Crystal, Symmetry, System, Theory, Remark, Result, observed
NiMo2, Fm-3m, -, DFT (PBEsol), -, mean atomic volume 15 A^3/atom, -
InAl3As4, Amm2, -1% biaxial strain in the (010) plane, DFT (PBEsol), -, lattice parameter a 4.049 Å; lattice constant b 8.234 Å; unit-cell edge length c 11.43 Å; density 4.317 g cm⁻³; mean distance to the closest neighbouring atom 2.467 Å; minimum first-shell distance around Al 2.436 Å, -
Cd3SSeTe, P1, Cm order with 71% unlike pairs, HSE06@PBE, -, calculated energy band gap 1.1 eV, -
Nb5MoC3B3, P3m1, pressurized to 5 GPa, DFT (PBE), -, electronic density of states near the Fermi level (within about 0.4 eV) 0.431 states/eV per atom, -
BC2As, Pmm2, +2% (100) biaxial strain, r2SCAN meta-GGA, -, calculated energy band gap 0.0 eV, -
cubic BaTiO3, Pm-3m, +2% uniaxial strain along [001], GW (G0W0@PBE), -, calculated energy band gap 3.0 eV, "unstrained BaTiO3 (Pm-3m): band gap 3.41 eV (thermal gap from high-temperature equilibrium conductivity (above 600 C), conductivity minimum vs PO2)"
Sn2GeSiO8, P3, -, DFT (PBEsol), -, mean atomic volume 20 A^3/atom, -
Sc2AsPO8, I-4m2, -, optB88-vdW, -, harmonic average of the effective mass of holes over crystal directions 3.379 m₀, -
LaNbO4, I4_1/a, pressurized to 6 GPa, DFT (PBE), -, calculated energy band gap 4.1 eV, "LaNbO4 (C2/c): optical gap 4.35 eV (from a fit that allows for excitons, at an unstated temperature, by diffuse reflectance, on a powder)"
In2Ga3Al3N8, Pm, Pm order with 60% unlike pairs, DFT-LDA, doubtful: it includes the strain energy of another functional's geometry, E_form -0.9 eV atom⁻¹, -
Ni4B3, Pnma, "+1.6% biaxial strain in the (010) plane, other dimensions held", DFT (PBEsol), -, "electronic density of states near the Fermi level (within about 0.4 eV) 0.343 states/eV per atom; ΔE vs. the undeformed cell 7.496 meV atom⁻¹; average in-plane normal stress (+ tensile, − compressive) 8.970 GPa", -
Ni5Au3, I4/mmm, -3% (110) biaxial strain, DFT (PBE), -, mean atomic volume 13 A^3/atom, -